Computed values

According to GGA-PBEsol, ZrVSi2 (Pmmm) has a density of 5.455 g/cm³, a mean distance to the nearest neighbour of 2.638 Å, a lattice constant a of 3.590 Å, a lattice constant b of 3.866 Å, a lattice constant c of 4.349 Å and a mean distance from the V site to its 12 nearest neighbours of 2.789 Å. At the GGA-PBE level, orthorhombic PdGe (-2.25% uniaxial deformation along [001], cell otherwise fixed) shows a mean distance to the nearest neighbour of 2.514 Å, a shortest distance from Ge to its first shell of neighbours of 2.514 Å and a longest distance from Ge to its first shell of neighbours of 2.973 Å. At the GGA-PBE level, rhombohedral Sb (R-3m, No. 166) (under biaxial strain of +3.6% in the (0001) plane, other dimensions fixed) (remark: without LO-TO splitting) shows a highest zone-center phonon of 135 cm-1. When unstrained Sb (rhombohedral beta-antimony, R-3m) is measured, the highest zone-centre phonon is 150.1 cm⁻¹ (Raman microscopy). According to GFN1-xTB (tight binding), trigonal ordered In0.5Al0.5P (P3m1, No. 156) (+3% uniaxial deformation along [1-100], cell otherwise fixed) has an energy relative to the unstrained cell of 7.042 meV/atom and a uniaxial stress, positive in tension of 3.082 GPa.